Simulation summary

Formula  Symmetry  Method  Result  observed
monoclinic Rb2US3  C2/m  r²SCAN+rVV10  bulk over shear modulus 1.86; longitudinal sound speed 3.71 km/s; transverse sound speed 2.07 km/s; mean sound speed 2.31 km/s; Debye temperature 222 K; minimum lattice thermal conductivity 0.46 W/(m K)  -
orthorhombic CrRh4Ir  Cmmm  DFT-r2SCAN  mean Bader charge (Cr) 1.07 e; mean Bader charge (Rh) -0.15 e; mean Bader charge (Ir) -0.47 e  -
monoclinic Hf2TiNi2Pd2As4  Pm  DFT-r2SCAN  volume 16.4 Å³ per atom  -
orthorhombic PtTe2 (platinum ditelluride)  Pnma  r²SCAN+rVV10  plasma frequency 3.35 eV; rms Fermi velocity 5.48 ×10⁵ m/s; resistivity times mean free path 25.1 ×10⁻¹⁶ Ω m²; lowest plasma frequency 3.11 eV; highest plasma frequency 3.62 eV; resistivity times mean free path along best axis 22.2 ×10⁻¹⁶ Ω m²  PtTe2 (P-3m1): plasma energy 3.43 eV (in the basal plane, at 10 K, from infrared reflectivity, on a single crystal)
LiBa2GaSe4  P21/m  r²SCAN+rVV10  nearest neighbours (Ga–Se) 2.39 Å; nearest neighbours (Li–Se) 2.50 Å; nearest neighbours (Ba–Se) 3.26 Å  -
orthorhombic CaScSn2  Amm2  DFT-r2SCAN  interband ε2 (0.5 eV) 22; interband ε2 (0.75 eV) 27; interband ε2 (1 eV) 15; interband ε2 (1.25 eV) 11; interband ε2 (1.5 eV) 11; interband ε2 (2 eV) 14  -
CrVMoO7  P-1  r²SCAN+U  hole mass (at 42° from the normal to the ac plane) 9.4 m_e; hole mass (at 37° from b) 14 m_e; hole mass (at 33° from a) 18 m_e  -
tetragonal Nb2Ru3In  P4/mmm  DFT-r2SCAN  mean Bader charge (Nb) 1.24 e; mean Bader charge (Ru) -0.98 e; mean Bader charge (In) 0.46 e  -
tetragonal ZrRh2Cu  P4/mmm  DFT-r2SCAN  interband ε2 (0.5 eV) 27; interband ε2 (0.75 eV) 24; interband ε2 (1 eV) 27; interband ε2 (1.25 eV) 17; interband ε2 (1.5 eV) 15; interband ε2 (2 eV) 27  -
cubic CaYRh2  Fm-3m  DFT-r2SCAN  colour CIELAB (L*) 76; colour CIELAB (a*) -1; colour CIELAB (b*) 16; colour CIELAB (C*) 16  -
tetragonal Ta2MoCr  P4/mmm  DFT-r2SCAN  states at Fermi level with spin-orbit coupling 0.82 per eV per atom  -
rhombohedral MnFe3Co8Ga4  R-3m  DFT-r2SCAN  electrons per atom (filled shells, Ga 4s) 1.2; band centre from the Fermi level (filled shells, Ga 4s) -7.66 eV; electrons per atom (filled shells, Ga 4p) 2.8; band centre from the Fermi level (filled shells, Ga 4p) -3.90 eV  -